Simulation summary

formula	symmetry	system	theory	remark	result	measured
La2Ti2O7 (lanthanum dititanate)	Cmc2_1, no. 36	-	HSEsol	-	theoretical bandgap energy 4.4 eV	La2Ti2O7 (monoclinic perovskite, P21): band gap = 3.8 eV
ordered CsCl0.5Br0.5	R-3m, no. 166	-	PBEsol	without LO-TO splitting	maximum zone-center phonon frequency (no LO-TO splitting) 113 cm⁻¹	-
SnPtS4	P-3m1, no. 164	biaxial ε∥ = +2.25%, (0001) plane	rVV10	doubtful: the gap is so narrow that the bands may be inverted	hole effective mass mh* harmonically averaged over directions 0.905 mₑ	-
HfTa2Nb2C5	Cm, no. 8	-	r2SCAN	-	theoretical bandgap energy 0.0 eV	-
ordered MoS1.5Se0.5	P3m1, no. 156	-	GFN1-xTB (tight binding)	doubtful: it relaxed to a cell whose proportions differ from the given one's by over 8%	theoretical bandgap energy 0.3 eV	MoS1.5Se0.5 (alloy, P63/mmc): optical gap = 1.79 eV (1 layer, photoluminescence)
MgZrHg6	P-6m2, no. 187	-	PBE	-	electronic DOS in a window of about ±0.2 eV centered on the Fermi energy 0.513 states/eV per atom	-
ordered Si0.5Ge0.5	P3m1, no. 156	biaxial ε∥ = +3.6%, (0001) plane	GFN1-xTB (tight binding)	-	strain energy 26.79 meV per atom; ⟨σ∥⟩ (tension positive) 4.704 GPa	-
Nb2CP MAX phase	-	-	AM05	-	mean atomic volume 13 Å³ per atom	-
CrRbO2	R-3m, no. 166	pressure: 10 GPa	PBEsol	-	mean atomic volume 13 Å³ per atom	-
NbW3S7Se	Pm, no. 6	-1% [100] uniaxial strain	PBE+D3(BJ)	-	mean atomic volume 18 Å³ per atom	-
Ge2ZrSnO6	R3m	-	MACE-MPA-0+D3(BJ) (machine-learned potential)	without LO-TO splitting	maximum zone-center phonon frequency (no LO-TO splitting) 714 cm⁻¹	-
PdAu	R-3m, no. 166	-	r2SCAN	-	average Fermi velocity 5.403 10⁵ m/s	-